Simulation summary

Within DFT-PBE, SbBN2 in R3m is found to have a density of 6.079 g/cm³, a mean distance to the nearest neighbour of 1.740 Å, a lattice constant a of 2.913 Å, a lattice constant c of 17.91 Å and a mean distance from the Sb site to its 4 nearest neighbours of 2.287 Å.
Pb2InNbO6 in Amm2 was studied in DFT (r2SCAN), where its hole mass (harmonic mean over directions) equals 0.733 m_e, its shear modulus (Hill average) equals 36.30 GPa and its Young's modulus (Hill average) equals 96.74 GPa.
Within GW (G₀W₀@PBEsol), Ga₂AlPAs₂ in Imm2, orthorhombic is found to have a theoretical smallest direct gap of 1.893 eV.
WMoGe2Si2 in Cm (-1.2% biaxial strain in the (010) plane) was studied in DFT-PBEsol, where its volume equals 13.9 Å³/atom.
Within MACE-MPA-0 (machine-learned potential), In₂Al₂PBi₃ in Pmm2, orthorhombic (+2.4% biaxial strain in the (010) plane) is found to have an energy relative to the unstrained cell of 6.836 meV/atom and a mean in-plane stress, positive in tension of 1.387 GPa.
AlBAsSb in Pmm2, orthorhombic was studied in PET-OMat-S (machine-learned potential) (remark: without LO-TO splitting), where its highest zone-center phonon equals 538 cm-1.
Within PBE+D3(BJ), InSb3S6 in R3m (+6.75% shear strain between [11-20] and [1-100]) is found to have an electron effective mass of 0.25 m_e.
TiCrC₂ in R3̄m, rhombohedral (+0.8% biaxial strain in the (11-20) plane) was studied in DFT-PBEsol, where its density of states within about 0.2 eV of the Fermi level equals 0.478 states/eV per atom, its mean Fermi velocity equals 2.840 10⁵ m/s, its energy relative to the unstrained cell equals 2.120 meV/atom and its mean in-plane stress, positive in tension equals 5.051 GPa.
ordered Cd₁.₅Zn₁.₅CTe in Cmm2, orthorhombic (+1.2% biaxial strain in the (001) plane) was studied in PET-OMAD-S (machine-learned potential), where its energy relative to the unstrained cell equals 1.929 meV/atom and its mean in-plane stress, positive in tension equals 1.315 GPa.
CrVBi₂ in P3̄m1, trigonal (+1.6% biaxial strain in the (0001) plane) was studied in SevenNet-0 (machine-learned potential) (remark: doubtful: it relaxed to a cell whose proportions differ from the given one's by over 8%), where its energy relative to the unstrained cell equals 2.858 meV/atom and its mean in-plane stress, positive in tension equals 1.303 GPa.
When unstrained Co (Fm-3m) is measured, the volume is 11.13 Å³/atom (291 K, diffraction). fcc cobalt (+1.2% biaxial strain in the (001) plane) was studied in EAM (force field), where its volume equals 11.4 Å³/atom.
CoCu in P2/m, monoclinic was studied in DFT-PBEsol, where its volume equals 10.9 Å³/atom.
ordered TiSi₀.₆₂₅Ge₀.₃₇₅ in P2/m, monoclinic (+3% uniaxial strain along [001]) was studied in DFT (r2SCAN), where its theoretical band gap equals 0.00 eV.
BaMnSO₂ in P4/mmm, tetragonal was studied in DFT (LDA) (remark: doubtful: the average over energy may be far from the value at the Fermi level itself, and can even change the other way), where its density of states within about 0.4 eV of the Fermi level equals 0.407 states/eV per atom.
ScZnTlC₂ in P4̄m2, tetragonal (at 20 GPa) was studied in DFT-PBE, where its lattice constant a equals 3.681 Å, its lattice constant c equals 5.216 Å, its density equals 7.957 g/cm³, its mean distance to the nearest neighbour equals 2.191 Å, its shortest distance from C to its first shell of neighbours equals 2.144 Å and its longest distance from C to its first shell of neighbours equals 2.144 Å.
Within DFT-PBEsol, ordered Sn₀.₅Si₀.₅O₂ in Cmmm, orthorhombic (+0.8% uniaxial strain along [100]) (remark: without LO-TO splitting) is found to have a highest zone-center phonon of 819 cm-1.
Within MACE-MPA-0 (machine-learned potential), CuPtNiGa in F4̄3m, cubic is found to have an elastic constant C11 of 159.6 GPa, an elastic constant C12 of 180.6 GPa and an elastic constant C44 of 70.07 GPa.
Within DFT-PBEsol, SrCo₂As₂ in I4/mmm, tetragonal (+2.25% shear strain between [001] and [110]) is found to have a density of states within about 0.2 eV of the Fermi level of 0.714 states/eV per atom, a spin polarisation near the Fermi level of 28.67 %, a largest spin moment on one atom of 0.432 μB, an energy relative to the unstrained cell of 1.268 meV/atom and a shear stress of 1.030 GPa.
Within PET-OMat-S (machine-learned potential), LaInAs in I4₁md, tetragonal is found to have a formation energy of -0.73 eV/atom.
VW₄C₅ in P6̄m2, hexagonal was studied in DFT-PBE, where its density of states within about 0.2 eV of the Fermi level equals 0.316 states/eV per atom.
Within PBE+D3(BJ), W2MoNbS8 in P-6m2 (remark: doubtful) is found to have a density of states within about 0.4 eV of the Fermi level of 0.186 states/eV per atom.
Mg3Zn5O8 in Pm (Pm order with 46% unlike pairs) was studied in DFT-PBEsol, where its theoretical band gap equals 1.45 eV.
A two-dimensional crystal of zirconium disulfide (+4% uniaxial strain along a shortest lattice vector) was studied in DFT (r2SCAN), where its electron affinity equals 5.17 eV.
Within DFT-PBE, NaCa₂LaTi₄O₁₂ in P4̄2m, tetragonal is found to have a volume of 11.6 Å³/atom.
Within revPBE, ordered PtGe₀.₅Si₀.₅ in Pmn2₁, orthorhombic is found to have a density of states within about 0.2 eV of the Fermi level of 0.246 states/eV per atom.
Experimentally, unstrained CoSi2 (Fm-3m) has a volume of 12.87 Å³/atom (diffraction). Within DFT (r2SCAN), fluorite-type cobalt disilicide (+3% uniaxial strain along [111]) is found to have a volume of 12.7 Å³/atom.
Within DFT-PBEsol, CdMgV₂O₇ in C2, monoclinic (remark: doubtful) is found to have a hole mass (harmonic mean over directions) of 2.311 m_e.
Ti2Zr2MoC5 in R3m was studied in MACE-MPA-0 (machine-learned potential), where its formation energy equals -0.65 eV/atom.
Experiment gives MgZnO2 (alloy, P63mc) a band gap of 4.5 eV (film). Within DFT-PBEsol, MgZnO2 in R3m (-0.8% biaxial strain in the (0001) plane) is found to have a theoretical smallest direct gap of 1.612 eV.
Within MACE-MPA-0 (machine-learned potential), ordered Al₀.₅In₀.₅GaO₃ in R3, rhombohedral is found to have a volume of 10.4 Å³/atom.
Experiment gives AlTaO4 (C2/m) at ambient pressure a volume of 11.73 Å³/atom (diffraction). AlTaO4 in Cmc21 (at 5 GPa) was studied in MACE-MPA-0 (machine-learned potential), where its volume equals 11.8 Å³/atom.
Within DFT-PBEsol, shandite Co₃InSnS₂ is found to have a theoretical band gap of 0.20 eV.